Simulation summary

Q: What does r²SCAN give for CsPt2Ga2 (space group I4/mmm, #139)?
A: The mean atomic volume is 27 Å³ per atom.

Task: estimate the r2SCAN+U result for SrLa3MgNiO8 (space group Cm, #8) (remark: the magnetic order is undecided).
Answer: largest atom-resolved magnetic moment 0.89 Bohr magnetons, magnetisation μ_0M 0.00 T and E(lowest non-FM order) − E(FM) 0.0 meV per magnetic atom

Task: estimate the r2SCAN+rVV10 result for Rb2NaAu3As2 (space group R-3m, #166).
Answer: net spin moment 0.0 μB/atom

Q: What does r²SCAN give for BaCrHO2 (space group Amm2, #38)?
A: The E_form is -2.1 eV/atom.

Q: What does r²SCAN give for Sc4Hf3Os5 (space group P4/mmm)?
A: The largest atom-resolved magnetic moment is 0.13 Bohr magnetons, the magnetisation μ_0M is 0.06 T, the magnitude of the spin polarisation of the Fermi-level density of states is 49 % and the E(lowest non-FM order) − E(FM) is 22 meV per magnetic atom.

Task: estimate the GGA-PBE result for PbSiF6 (space group I-4, #82).
Answer: E_form -2.9 eV/atom

Q: What does GGA-PBE give for ScNiZn (space group Pnma, #62)?
A: The theoretical density is 5.96 g/cc, the cohesive energy (E_coh) is 3.80 eV/atom and the N(E_F) is 0.56 per eV per atom.

Q: What does r²SCAN give for PaTaO5 (space group Pma2, #28)?
A: The ε(0) is 23.

Task: estimate the r2SCAN+rVV10 result for TiCuGeSb (space group P4/nmm).
Answer: theoretical density 7.47 g/cc, energy relative to the most stable decomposition products 81 meV/atom, cohesive energy (E_coh) 4.27 eV/atom and N(E_F) 0.23 per eV per atom

Task: estimate the HSE result for PbTi(AsO4)2 (space group C2/m, #12).
Answer: calculated lowest direct bandgap 4.08 eV

Q: What does GGA-PBE give for Ti2Ni (space group I4/mcm, #140)?
A: The E_form is -0.3 eV/atom.
Measurements on Ti2Ni (Fd-3m) find a formation enthalpy of -80.4 kJ/mol (298 K).

Task: estimate the r²SCAN result for MgSO4 (space group P2_1/c, #14).
Answer: theoretical density 2.86 g/cc and cohesive energy (E_coh) 4.77 eV/atom
When MgSO4 (phase not stated) is measured, the density is 2.96 g/cm³ and the cohesive energy is 2708.1 kJ/mol (298 K).

Q: What does r²SCAN give for Zr2TiNi9 (space group R-3m, #166)?
A: The net spin moment is 0.0 μB/atom.

Q: What does GGA-PBE give for KSnP (space group P6_3mc, #186)?
A: The theoretical density is 3.41 g/cc, the energy relative to the most stable decomposition products is 16 meV/atom and the cohesive energy (E_coh) is 2.87 eV/atom.

Task: estimate the r²SCAN result for K2Au2SnS4 (space group Fddd, #70).
Answer: mean atomic volume 27 Å³ per atom
In the lab, K2Au2SnS4 (P-1) shows a volume of 26.85 Å³/atom (diffraction).

Task: estimate the r²SCAN result for Cs3SrTlSn3 (space group C2/m).
Answer: mean atomic volume 47 Å³ per atom

Q: What does r²SCAN give for TlTiF5 (space group Imma)?
A: The theoretical density is 5.08 g/cc and the cohesive energy (E_coh) is 4.84 eV/atom.

Task: estimate the vdW-DF3-opt2 result for LaCO (space group C2/m, #12).
Answer: E_form -2.0 eV/atom
Measurements on it find a formation enthalpy of -2.313 eV/atom (CO equilibrium pressure over La2O3 + C).

Task: estimate the r²SCAN result for Sr2CaSnS4 (space group P2/m, #10).
Answer: mean atomic volume 26 Å³ per atom

Task: estimate the GGA-PBE result for NiPtAl2 (space group Fm-3m, #225).
Answer: theoretical density 9.46 g/cc, energy relative to the most stable decomposition products 36 meV/atom, cohesive energy (E_coh) 5.10 eV/atom and N(E_F) 0.39 per eV per atom

Task: estimate the r²SCAN result for Sr2Ag2In (space group P4/mbm, #127).
Answer: net spin moment 0.0 μB/atom

Q: What does HSE give for Ba2FeO3 (space group P2_1/c, #14)?
A: The mean atomic volume is 19 Å³ per atom.

Task: estimate the r2SCAN+U result for BaNiO2 (space group Ima2, #46).
Answer: theoretical density 5.66 g/cc

Task: estimate the HSE result for ordered Ba0.5Sr0.5HgO2 (space group R-3m, #166).
Answer: calculated lowest direct bandgap 4.01 eV

Q: What does r2SCAN+rVV10 give for CdCo2F6 (space group Immm)?
A: The shear modulus is 39 GPa and the tensile modulus is 108 GPa.

Task: estimate the HSE result for Cs2HgSiF6 (space group Fm-3m, #225).
Answer: calculated lowest direct bandgap 5.70 eV

Task: estimate the r2SCAN+U result for CsCoO2 (space group Cc, #9).
Answer: mean atomic volume 18 Å³ per atom

Q: What does GGA-PBE give for IrAl2 (space group Fm-3m, #225)?
A: The net spin moment is 0.0 μB/atom.

Q: What does GGA-PBE give for Ti3Nb3Sn2 (space group R32, #155)?
A: The shear modulus is 20 GPa and the tensile modulus is 58 GPa.

Q: What does r2SCAN+rVV10 give for UO2F (space group P21/m)?
A: The theoretical density is 8.42 g/cc, the energy relative to the most stable decomposition products is 7 meV/atom and the cohesive energy (E_coh) is 6.77 eV/atom.

Task: estimate the r2SCAN+rVV10 result for Sr4Ni11O25 (space group P-1) (remark: the magnetic order is undecided).
Answer: net spin moment 0.0 μB/atom

Q: What does r²SCAN give for VRh3Ge2 (space group Pmc2_1, #26)?
A: The E_form is -0.5 eV/atom.